crystal	space group	system	theory	remark	result	experiment
LuKO2 (lutetium potassium oxide)	R-3m, rhombohedral	-	DFT-PBEsol	-	lowest optical phonon at the zone centre (negative if imaginary) -105.0 cm⁻¹	-
ZnIn3AsS4	P1, triclinic	-	DFT-PBEsol	-	mean electron effective mass 0.14 electron masses	-
Li2CdSiSe4	I-4	-2.4% uniaxial strain along [100]	PET-OMat-S (machine-learned potential)	-	lowest optical phonon at the zone centre (negative if imaginary) 57.21 cm⁻¹	-
SnSi3	R-3m	-	r2SCAN+rVV10	-	theoretical smallest direct gap 0.565 eV	-
NbMoSi4 (niobium molybdenum silicide)	C2/m, monoclinic	P = 6 GPa	AM05	-	density of states within about 0.2 eV of the Fermi level 0.276 states/eV per atom	-
Nb-V-Mn compound Nb2VMn3	P4/mmm, tetragonal	(110) in-plane biaxial strain of +3%	DFT-PBEsol	-	lowest optical phonon at the zone centre (negative if imaginary) 88.55 cm⁻¹	-
AcGaF6 (actinium gallium fluoride)	R-3m, rhombohedral	P = 8 GPa	DFT-PBEsol	without LO-TO splitting	highest zone-center phonon frequency 615 cm⁻¹	-
CuNiO2 (copper nickel oxide)	C2/m, monoclinic	-	PET-OMat-S (machine-learned potential)	-	volume 11 Å³ per atom	-
scheelite calcium tungstate	-	uniaxially strained by -2% along [001]	hybrid DFT (HSE06)	-	volume 13 Å³ per atom	unstrained CaWO4 (I41/a): volume 13.04 Å³/atom (298 K, diffraction)
chromium monogermanide (CrGe)	P2_13, cubic	(001) in-plane biaxial strain of +0.5%	DFT (r2SCAN)	-	density of states within about 0.2 eV of the Fermi level 0.522 states/eV per atom; spin polarisation near the Fermi level -43.39 %; largest spin moment on one atom 2.055 μB; energy relative to the unstrained cell 0.585 meV/atom; mean in-plane stress, positive in tension 1.429 GPa	-
SnPt2S6 (tin platinum sulfide)	C2/m, monoclinic	-	optB88-vdW	doubtful	hole mass (harmonic mean over directions) 1.213 m_e	-
B2AsN	P-4m2, tetragonal	P = 4 GPa	DFT (r2SCAN)	-	lattice constant a 2.968 Å; lattice constant c 4.251 Å; density 4.901 g/cm³; mean distance to the nearest neighbour 1.770 Å; shortest distance from B to its first shell of neighbours 1.706 Å; longest distance from B to its first shell of neighbours 1.706 Å	-
B2 potassium hydride	-	(001) in-plane biaxial strain of -1.2%	DFT (LDA)	-	energy relative to the unstrained cell 0.981 meV/atom; mean in-plane stress, positive in tension -0.789 GPa	-
Zn4Al3GaP4O4	P1	-	r2SCAN0	-	theoretical band gap 3.2 eV	-
antifluorite Be2Si	-	-	hybrid DFT (HSE06)	-	theoretical band gap 0.0 eV	-
YGaF6 (yttrium gallium fluoride)	Fm-3m, cubic	-	DFT (r2SCAN)	without LO-TO splitting	highest zone-center phonon frequency 654 cm⁻¹	-